crystal, space group, system, functional, remark, result, experiment
Cu₂Si, P6̄2m, -, AM05, -, electronic DOS in a window of about ±0.2 eV centered on the Fermi energy 0.211 states/eV per atom, -
YMn2Ge2, I4/mmm, -, r²SCAN, -, unit cell dimension a 4.082 Å; length of lattice vector c 10.98 Å; density 6.242 g/cm³; mean nearest-neighbour distance 2.635 Å, "a = 3.984, c = 10.85 Å (ThCr2Si2 type, powder, 293 K, neutron diffraction), density 6.63 g/cm³ (ThCr2Si2 type, powder, 293 K, from lattice constants, neutron diffraction)"
ScPdCuZn, F4̄3m, -, MACE-MPA-0 (machine-learned potential), -, softest optical mode frequency at q = 0 (negative if unstable) 99.25 cm-1, -
CdSiN2, I-42d, at 10 GPa, HSE06+BSE, -, BSE refractive index at 589 nm 2.333, -
TaSi₂CGe₂, Imm2, -, PBEsol, -, softest optical mode frequency at q = 0 (negative if unstable) 25.03 cm-1, -
AlB2-type ZrB₂, -, -2.4% uniaxial strain along [1-100], LAK, -, electronic DOS in a window of about ±0.2 eV centered on the Fermi energy 0.092 states/eV per atom; elastic strain energy 11.01 meV atom⁻¹; uniaxial stress σ (positive in tension) -14.20 GPa, -
Na₂YInI₆, R3, -, r²SCAN+rVV10+SOC, doubtful, hole effective mass m_h* harmonically averaged over directions 1.400 m_0, -
ordered Sr₀.₅Ca₀.₅AgP, P3̄m1, -, TM, -, formation energy -0.7 eV atom⁻¹, -
In₂S₃, Fddd, -, r²SCAN, without LO-TO splitting, highest optical phonon frequency at Γ 308 cm-1, "In2S3 (beta, I41/amd): highest zone-centre phonon 368 cm⁻¹ (300 K, Raman)"
ordered InAs₀.₈Sb₀.₂, I4̄m2, +0.8% uniaxial strain along [001], GFN1-xTB (tight binding), -, softest optical mode frequency at q = 0 (negative if unstable) -27.16 cm-1, -
Au₄GeBi₂S, I4/mmm, -, HSE06, without LO-TO splitting, highest optical phonon frequency at Γ 173 cm-1, -
Be₃Hg₂ZnS₆, P3m1, -, r²SCAN+SOC, -, electron effective mass 0.27 m_0, -
hexagonal perovskite CsMgCl₃, -, -, vdW-DF3-opt1, -, atomic volume 27 Å^3/atom, -
MnAuGa, P6₃/mmc, -, r²SCAN, without LO-TO splitting, highest optical phonon frequency at Γ 209 cm-1, -
Hf₂ZrC₂N, I4mm, -, LDA, -, electronic DOS in a window of about ±0.2 eV centered on the Fermi energy 0.211 states/eV per atom, -
Mn₅Co, P6̄2m, -, PBEsol, -, softest optical mode frequency at q = 0 (negative if unstable) 186.4 cm-1, -